{"compound": "Ge2SiN4", "space_group": "P2_1/m, No. 11", "method": "DFT (PBEsol)", "calculated smallest direct gap [eV]": 2.924}
{"compound": "platinum disulfide (PtS2)", "space_group": "P-3m1, No. 164", "system": "two-dimensional structure, 1 monolayer", "method": "HSE06 hybrid DFT", "calculated smallest direct gap [eV]": 2.825}
{"compound": "ordered MoSe0.5S1.5", "space_group": "Cm, No. 8", "system": "two-dimensional structure, 1 monolayer", "method": "PBE0@PBE", "calculated smallest direct gap [eV]": 2.949}
{"compound": "aluminum nitride (AlN)", "space_group": "P-6m2, No. 187", "method": "SCAN", "calculated smallest direct gap [eV]": 2.605, "experiment": "AlN (F-43m): smallest direct gap 5.93 eV (film, spectroscopic ellipsometry)"}
{"compound": "lonsdaleite (carbon)", "system": "(0001) slab, d_slab = 10.4 Å, hydrogen termination", "method": "HSE06@PBE", "calculated smallest direct gap [eV]": 3.121, "experiment": "bulk C (diamond, Fd-3m): smallest direct gap 7.4 eV (single crystal, 300 K, type IIa, optical)"}
{"compound": "LiNbO3-type lithium tantalate", "method": "DFT (PBE)", "calculated smallest direct gap [eV]": 3.900, "experiment": "smallest direct gap 4.9 eV (298 K)"}
{"compound": "InGaSe2", "space_group": "C2/m", "system": "sheet, 1 layer", "method": "PBE+D3(BJ)", "calculated smallest direct gap [eV]": 1.498}
{"compound": "ZnCdSSe", "space_group": "P3m1, No. 156", "system": "(11-20) slab, thickness t = 6.1 Å", "method": "HSE06@PBE", "calculated smallest direct gap [eV]": 2.871, "experiment": "Cd0.5Zn0.5S0.5Se0.5 (wurtzite, P63mc): band gap 2.45 eV (film, 300 K, optical transmission)"}
{"compound": "copper(I) sulfate (Cu2SO4)", "space_group": "Fddd, No. 70", "system": "two-dimensional structure, 2-layer-thick film", "method": "PBE0+D3(BJ)-ATM", "calculated smallest direct gap [eV]": 4.281}
{"compound": "barium disulfide (BaS2)", "space_group": "Cmcm, No. 63", "system": "(001) slab, thickness t = 12.0 Å", "method": "PBE+D3(BJ)", "calculated smallest direct gap [eV]": 1.506}
{"compound": "alpha-molybdenum trioxide", "method": "RPBE", "calculated smallest direct gap [eV]": 2.410, "experiment": "MoO3 (orthorhombic alpha-MoO3, Pnma): smallest direct gap 3.2 eV (nanostructure, diffuse reflectance spectroscopy)"}
{"compound": "Mo2WS6", "space_group": "Cm, No. 8", "method": "HSE06 hybrid DFT", "calculated smallest direct gap [eV]": 1.458}
{"compound": "alpha-tin monosulfide", "system": "(110) slab, thickness t = 9.5 Å", "method": "DFT (PBEsol)", "calculated smallest direct gap [eV]": 0.951, "experiment": "bulk SnS (alpha-SnS, orthorhombic Pnma): smallest direct gap 1.39 eV (single crystal, 27 K, spectroscopic ellipsometry)"}
{"compound": "Sb2SeTe2", "space_group": "R3m", "system": "sheet, 3 layers", "method": "DFT-LDA", "remark": "doubtful: the gap is so narrow that the bands may be crossed or inverted", "calculated smallest direct gap [eV]": 0.146, "experiment": "bulk Sb2SeTe2 (alloy, R-3m): band gap 0.38 eV (4.2 K, infrared transmission)"}
{"compound": "cuprite (cuprous oxide)", "system": "(111) slab, thickness t = 12.1 Å", "method": "HSEsol", "calculated smallest direct gap [eV]": 1.822, "experiment": "bulk Cu2O (cuprite, Pn-3m): band gap 2.2 eV"}
{"compound": "Ge2CO2", "space_group": "I-4m2, No. 119", "system": "two-dimensional structure, 1 monolayer", "method": "PBE+D3(BJ)", "calculated smallest direct gap [eV]": 1.744}